{"formula": "Ti2Ru3RhAl2", "sg": "P4/mmm", "xc": "DFT (r2SCAN)", "volume [Å³ per atom]": 14}
{"formula": "trigonal Ba1 Mo1 O6 P1", "sg": "P312, trigonal", "xc": "SevenNet-l3i5 (machine-learned potential)", "remark": "not the ground state; without LO-TO splitting", "highest zone-center phonon [cm⁻¹]": 735}
{"formula": "Hg2SSe", "sg": "P3m1", "xc": "DFT-PBEsol", "elastic Debye temperature [K]": 152.5}
{"formula": "tetragonal Sn2 Y1 Zn1", "sg": "P4/mmm, tetragonal", "xc": "DFT (LDA)", "volume [Å³ per atom]": 22}
{"formula": "cubic Ag2 Ge1 Li1", "sg": "Fm-3m, cubic", "experiment": "volume = 15.82 Å³/atom (diffraction)", "xc": "PET-OMat-S (machine-learned potential)", "volume [Å³ per atom]": 17}
{"formula": "cubic In1 Ta3", "sg": "Pm-3n, cubic", "xc": "DFT-PBEsol", "formation energy [eV per atom]": 0.1}
{"formula": "tetragonal Rh1 W1 Zr2", "sg": "P4/mmm, tetragonal", "xc": "DFT-PBEsol", "lowest optical phonon at the zone centre (negative if imaginary) [cm⁻¹]": 118.1, "resistivity from phonons at 300 K (in the basal plane) [μΩ cm]": 17.80, "resistivity from phonons at 300 K (along c) [μΩ cm]": 22.46, "electron-phonon coupling constant λ": 0.395, "electrons' mean free path at 300 K [nm]": 7.328}
{"formula": "AgCd2GaTe4", "sg": "I-42m", "case": "+0.5% biaxial strain in the (001) plane", "xc": "MS1", "volume [Å³ per atom]": 33}
{"formula": "hexagonal B1 Mo2 P1", "sg": "P63/mmc, hexagonal", "xc": "DFT (r2SCAN)", "formation energy [eV per atom]": -0.4}
{"formula": "ramsdellite TiO2", "sg": "Pnma, orthorhombic", "case": "pressurized to 10 GPa", "experiment": "TiO2 (rutile, P42/mnm) at ambient pressure: highest zone-centre phonon = 826 cm⁻¹ (Raman-active B2g mode)", "xc": "HISS", "remark": "without LO-TO splitting", "highest zone-center phonon [cm⁻¹]": 965}
{"formula": "trigonal C3 Si1 Ta1 Ti1", "sg": "P3m1, trigonal", "xc": "hybrid DFT (HSE06)", "bulk modulus [GPa]": 203}
{"formula": "Lu2AsBi", "sg": "R-3m", "xc": "DFT-PBEsol", "bulk modulus [GPa]": 73}
{"formula": "tetragonal Al1 Ca1 Sr2", "sg": "P4mm, tetragonal", "xc": "vdW-DF", "remark": "without LO-TO splitting", "highest zone-center phonon [cm⁻¹]": 187}
{"formula": "cubic Al1 Bi4 In3", "sg": "P-43m, cubic", "xc": "DFT-PBEsol", "shear modulus (Hill average) [GPa]": 14.72, "Young's modulus (Hill average) [GPa]": 39.02, "elastic constant C11 [GPa]": 50.72, "elastic constant C12 [GPa]": 30.60, "elastic constant C44 [GPa]": 18.99, "Poisson's ratio (Hill average)": 0.326}
{"formula": "CaCdSe2", "sg": "R-3m", "xc": "hybrid DFT (HSE06)", "computed band gap [eV]": 2.5}
{"formula": "Cd4S2SeTe", "sg": "P3m1", "xc": "Stillinger-Weber (force field)", "elastic constant C44 [GPa]": 28.81, "Poisson's ratio (Hill average)": 0.260, "longitudinal speed of sound in a polycrystal [km/s]": 4.156, "transverse speed of sound in a polycrystal [km/s]": 2.367, "elastic Debye temperature [K]": 259.1}
{"formula": "Al3P2As", "sg": "P3m1", "xc": "DFT-PBEsol", "formation energy [eV per atom]": -0.5}
{"formula": "MgHg3SeTe3", "sg": "Cm", "xc": "DFT-PBEsol", "shear modulus (Hill average) [GPa]": 12.42, "Young's modulus (Hill average) [GPa]": 33.82, "highest zone-centre vibration of the computed cell [cm⁻¹]": 260.6, "Poisson's ratio (Hill average)": 0.362, "longitudinal speed of sound in a polycrystal [km/s]": 2.886, "transverse speed of sound in a polycrystal [km/s]": 1.342}
{"formula": "rhombohedral Bi1 Li1 S2", "sg": "R-3m, rhombohedral", "xc": "hybrid DFT (HSE06)", "computed band gap [eV]": 2.0}
{"formula": "Ti6Al3C2N", "sg": "Cm", "case": "+2.4% biaxial strain in the (010) plane", "xc": "DFT (r2SCAN)", "density of states within about 0.4 eV of the Fermi level [states/eV per atom]": 0.445, "energy relative to the unstrained cell [meV/atom]": 16.09, "mean in-plane stress, positive in tension [GPa]": 7.545}
{"formula": "trigonal Ga1 In2 N6 Sc3", "sg": "P-3m1, trigonal", "xc": "rev-vdW-DF2", "computed smallest direct gap [eV]": 2.325}
{"formula": "orthorhombic Ag2 Br1 Cl1", "sg": "Cmmm, orthorhombic", "case": "cell parameters taken from Na2BrCl", "xc": "DFT (r2SCAN)", "remark": "without LO-TO splitting", "highest zone-center phonon [cm⁻¹]": 162}
{"formula": "hexagonal Al2 In1 P3", "sg": "P6322, hexagonal", "case": "(10-10)-plane biaxial strain: -2.4%", "xc": "DFT-PBEsol", "density of states within about 0.4 eV of the Fermi level [states/eV per atom]": 0.277, "energy relative to the unstrained cell [meV/atom]": 8.669, "mean in-plane stress, positive in tension [GPa]": -3.800}
{"formula": "orthorhombic Ca2 Ga4 Pd1 Pt1 Sn2", "sg": "Amm2, orthorhombic", "xc": "DFT (r2SCAN)", "density of states within about 0.4 eV of the Fermi level [states/eV per atom]": 0.331, "highest zone-centre vibration of the computed cell [cm⁻¹]": 214.2, "energy of mixing from CaPdGa2Sn and CaPtGa2Sn in the I4mm structure [meV/atom]": 0.635}